GaCrSe3 (Pnma): calculated and measured properties

### Volume
| source | value | notes |
|---|---|---|
| experiment | 23.41 Å³/atom | diffraction |
| r²SCAN+rVV10 | 23.56 Å³/atom | calculated |
| PBE | 24.71 Å³/atom | calculated |
| r2SCAN | 24.13 Å³/atom | calculated |